First-principles data

Mo₂SeTe₃ [P3m1], (0001) in-plane biaxial strain of +1.5% by rev-vdW-DF2 => out-of-plane strain normal to (0001) -0.731 %
Al₁₂MoNbTi₂ [Pmmm], (100) in-plane biaxial strain of -1% by PET-OMAD-S (machine-learned potential) => atomic volume 15.2 Å3/atom
C14 Laves phase Fe₂Ti [P6₃/mmc] by LDA (remark: doubtful) => atomic volume 11.5 Å3/atom [observed: volume 13.00 Å³/atom (diffraction)]
IrKLaO₄ [I4mm] by r²SCAN (remark: doubtful: it includes the strain energy of another functional's geometry) => formation energy from the elements -2.06 eV per atom
CdMn [Pm-3m] by r²SCAN (remark: not the ground state) => formation energy from the elements 0.06 eV per atom
AsBrFeNi [P3m1] by GGA-PBEsol => total magnetic moment per atom 0.51 μB per atom
Al₂GeO₇Si [Cm] by MACE-MPA-0 (machine-learned potential) (remark: without LO-TO splitting) => highest optical phonon frequency at Γ 1081 cm^-1
NbO₆Pb₂Zr [P4/mmm], (001) in-plane biaxial strain of +2% by GGA-PBE => atomic volume 14.5 Å3/atom
willemite-II silicon nitride [I-43d], at 4 gigapascals by GGA-PBEsol => lowest zone-center optical phonon frequency (negative if imaginary) 272.0 cm^-1
GeN₈Si₃Sn₂ [C2], (001) in-plane biaxial strain of +0.8% by PET-OMat-S (machine-learned potential) => atomic volume 11.9 Å3/atom
NiRuSi₄ [R-3m] by SevenNet-l3i5 (machine-learned potential) => lowest zone-center optical phonon frequency (negative if imaginary) 65.52 cm^-1
Cd₂SeTe [Amm2] by GGA-PBE => a-axis lattice constant 5.615 angstrom, b 5.784 angstrom, unit-cell edge length c 7.048 angstrom, mass per unit volume 6.259 g/cm³, avg. NN distance rNN 2.770 angstrom